DFT results

Sr5NaGeSe5 in Cm by DFT (r2SCAN) => cell volume per atom 30.6 Å3/atom
MgLiCs13Ge16 in P21/c by DFT (r2SCAN) => cell volume per atom 40.9 Å3/atom
Al2HfO5 in Cmcm by DFT (r2SCAN) => cell volume per atom 11.0 Å3/atom
CuZn3S4 in I-42m by DFT (r2SCAN) => cell volume per atom 19.0 Å3/atom
Mg3AsN in R-3c by DFT (r2SCAN) => cell volume per atom 14.9 Å3/atom
silicon dioxide (SiO2) in R-3 by DFT (r2SCAN) => cell volume per atom 17.1 Å3/atom [expt.: SiO2 (P3221): volume = 12.56 Å³/atom (diffraction)]
AlGa2Au3Cu3 in P-62m by DFT (r2SCAN) => cell volume per atom 14.7 Å3/atom
BeSnB2O6 in R-3 by DFT (r2SCAN) => cell volume per atom 8.5 Å3/atom
OsReNb3 in R-3m by DFT (r2SCAN) => cell volume per atom 16.4 Å3/atom
SrLi8 in I4/mmm by DFT (r2SCAN) => cell volume per atom 25.6 Å3/atom
Rh7Mg4Ge6 in Im-3m by DFT-PBEsol => cell volume per atom 15.3 Å3/atom
Zn2MgTeSe2 in P21 by r²SCAN+rVV10 => cell volume per atom 25.6 Å3/atom
Pt2Si3 in P-4m2 by DFT (r2SCAN) => cell volume per atom 17.6 Å3/atom
BaSrInTaO6 in I-4 by DFT (r2SCAN) => cell volume per atom 13.9 Å3/atom
AlTe2 in P-3m1 by rev-vdW-DF2 => cell volume per atom 28.4 Å3/atom
CuAl3P2Se2 in P-4m2 by DFT (r2SCAN) => cell volume per atom 21.1 Å3/atom
ZrCaCs2O4 in Pbcm, spin polarisation off by r²SCAN+rVV10 => cell volume per atom 17.4 Å3/atom
WTaCsO5F2 in P1 by r²SCAN+rVV10 => cell volume per atom 15.7 Å3/atom
BaPbTeIF in P4/nmm by optB86b-vdW => cell volume per atom 31.9 Å3/atom
Hf9N8Te8 in R-3m by DFT (r2SCAN) => cell volume per atom 19.9 Å3/atom
Lu3GeV7WO24 in P1 by hybrid DFT (HSE06) => cell volume per atom 11.6 Å3/atom
Gd2ZrO5 in Cmcm by r²SCAN+rVV10 => cell volume per atom 16.1 Å3/atom
tantalum(IV) sulfide (TaS2) in P63mc by optB86b-vdW => cell volume per atom 19.5 Å3/atom [expt.: TaS2 (Fmm2): volume = 35.06 Å³/atom (diffraction)]
PdCo2Te6 in P-31m by r²SCAN+rVV10 => cell volume per atom 23.1 Å3/atom
Bi13O20 in P23 by hybrid DFT (HSE06) => cell volume per atom 16.8 Å3/atom [expt.: Bi13O20 (I23): volume = 16.32 Å³/atom (diffraction)]
perovskite ErLaO3 by DFT (r2SCAN) => cell volume per atom 14.9 Å3/atom [expt.: volume = 15.00 Å³/atom (diffraction)]
NbTlO4 in P2/c by PBE0 => cell volume per atom 12.7 Å3/atom
Nb29NiN50 in Amm2 by DFT (r2SCAN) => cell volume per atom 12.8 Å3/atom
diarsenic trisulfide (As2S3) in P63cm by r²SCAN+rVV10 => cell volume per atom 25.6 Å3/atom [expt.: As2S3 (P21/c): volume = 23.14 Å³/atom (diffraction)]
BaCa8Y4Hf16Cu6Te12Se in P4/mmm by DFT (r2SCAN) => cell volume per atom 25.7 Å3/atom
Ba7Sr6HgO28 in P-1 by DFT (r2SCAN) => cell volume per atom 15.8 Å3/atom
Zr2ScO2 in R-3m by DFT (r2SCAN) => cell volume per atom 14.1 Å3/atom